ordered Mg<sub>0.5</sub>Cd<sub>0.5</sub>S<sub>0.75</sub>Se<sub>0.25</sub> (Cmmm), +2% biaxial strain in the (010) plane; PBEsol+D3(BJ); lowest optical phonon at the zone centre (negative if imaginary): -80.95 cm⁻¹
KPd<sub>2</sub>O<sub>3</sub> (R-3m); MACE-MPA-0 (machine-learned potential); formation energy: -0.92 eV per atom
Pt3PdGeSi3 (Pm), -0.5% biaxial strain in the (010) plane; DFT-PBEsol; volume: 15.1 Å³ per atom
B1 lead monosulfide, started as R3m; DFT (LDA); volume: 25.0 Å³ per atom [experiment: volume 26.15 Å³/atom (diffraction)]
GaAl3O6 (R3); PBE0@PBE; calculated band gap: 7.07 eV [experiment: GaAl3O6 (alloy, R-3c): band gap 7.88 eV (film, XPS energy-loss onset)]
germanium(II) selenide, 2D sheet, +0.8% uniaxial strain in its plane, at right angles to a shortest lattice vector; LAK (remark: doubtful); ionization potential: 6.26 eV
ZrTiGe2 (Pmmn); DFT-PBE; density of states within about 0.2 eV of the Fermi level: 0.398 states/eV per atom
Ga<sub>5</sub>InN<sub>6</sub> (R3); DFT (r2SCAN); hole mass (harmonic mean over directions): 0.425 m_e